| compound | symmetry | system | theory | result | experiment |
|---|---|---|---|---|---|
| orthorhombic tantalum monoboride | Cmcm, orthorhombic | - | r2SCAN meta-GGA | cell volume per atom 11 Å³/atom | volume = 11.21 Å³/atom (diffraction) |
| Ba3Ir2O9 | P63/mmc | - | r2SCAN meta-GGA | calculated smallest direct band-gap energy Eg,dir 0.96 eV | - |
| monoclinic SrSb3 | C2/m, monoclinic | - | r2SCAN meta-GGA | crystallographic density Dx 5.49 g/cm^3; formation energy ΔEcp relative to the most competing phases 64 meV atom⁻¹; total DOS at the Fermi energy 0.03 per eV per atom | - |
| monoclinic K3Bi2V3O12 | C2/c, monoclinic | - | r2SCAN meta-GGA | calculated smallest direct band-gap energy Eg,dir 3.24 eV | - |
| orthorhombic magnesium silicon nitride | Pna21, orthorhombic | temperature: 300 | Boltzmann equation in PET-MAD, on a structure that the potential relaxed and DFT didn't | κC/(κP + κC) at 300 K (phonon BTE, ML potential) 0.66 %; four-phonon scattering fraction for heat-carrying phonons at 300 K (BTE, MLIP) 2.3 %; phonon mean free path at 50% cumulative lattice thermal conductivity at 300 K (BTE, machine-learning potential) 179.8 nm; a-axis lattice thermal conductivity at 300 K (BTE, machine-learned potential) 47.51 W m⁻¹ K⁻¹; κph,b (300 K, MLIP + BTE) 51.11 W m⁻¹ K⁻¹; κL,c(300 K) from MLIP + phonon BTE 51.66 W m⁻¹ K⁻¹ | - |
| hexagonal ScMg3B8 | P6/mmm, hexagonal | - | r2SCAN meta-GGA | phonon-limited resistivity at 300 K along the most conductive direction (r2SCAN) 9.01 μΩ·cm; resistivity ratio of the least conductive to the most conductive direction at the r2SCAN level 3.44; phonon-limited resistivity at 77 K from the Ziman formula (r2SCAN) 0.22 μΩ·cm; phonon-limited TCR at 300 K 0.604 % per K; electron transport lifetime τtr at 300 K (Drude model, r2SCAN) 14.8 fs; ħω_p (r²SCAN) 5.29 eV | - |
| cubic CuV2S4 | F-43m, cubic | - | r2SCAN meta-GGA | maximum local magnetic moment 1.44 Bohr magnetons; net magnetization 0.29 T; energy change from FM to the most stable non-FM ordering 17 meV per magnetic atom | - |
| rhombohedral Tl2CdTaS2 | R3m, rhombohedral | - | r2SCAN+rVV10 | crystallographic density Dx 9.16 g/cm^3; formation energy ΔEcp relative to the most competing phases 52 meV atom⁻¹; atomisation energy per atom 4.05 eV atom⁻¹; total DOS at the Fermi energy 0.30 per eV per atom | - |